## AlB2P2As (Imm2), +1% biaxial strain in the (100) plane, other dimensions held
HSE06 results
calculated E_g^dir: 0.997 eV
energy relative to the unstrained structure: 3.154 meV/atom
mean in-plane stress (negative in compression): 3.279 GPa

## Zn2MgSe2Te (Cm, monoclinic)
HSE06 results
calculated E_g^dir: 2.416 eV

## SnAg2MgTe4 (I-4, tetragonal), -2.4% uniaxial strain along [100]
HSE06 results
calculated E_g^dir: 1.147 eV
energy relative to the unstrained structure: 1.417 meV/atom
σ_uniaxial (tensile > 0): -0.540 GPa

## ordered GaTe0.5Se0.5 (P-6m2, hexagonal), +2.4% uniaxial strain along [11-20], other dimensions held
r2SCAN results
calculated E_g^dir: 0.439 eV
observed: GaTe0.5Se0.5 (alloy, monoclinic, C2/m): band gap = 1.8 eV (nanostructure, photoluminescence)